{"compound": "iron(II) sulfide", "space_group": "P-6m2, #187", "method": "DFT (PBEsol)", "remark": "not the ground state", "density of states within about 0.2 eV of the Fermi energy [states/eV per atom]": 0.895, "mean magnitude of the group velocity on the Fermi surface [10⁵ m/s]": 3.239, "spin polarization near the Fermi level [%]": -11.58, "highest spin moment of any atom [Bohr magnetons]": 2.169, "magnetocrystalline anisotropy energy (MAE, easy axis positive) [meV/atom]": 0.246, "magnetocrystalline anisotropy energy density (positive for an easy axis) [MJ/m³]": 3.091, "experiment": "FeS (NiAs type, P63/mmc): magnetic anisotropy constant = 0.01 MJ/m³; FeS (P-62c): ordered moment = 3.21 μB (for Fe)"}
{"compound": "Pb2CaB6O12", "space_group": "R-3, #148", "method": "mBEEF", "mean atomic volume [A^3/atom]": 12.7}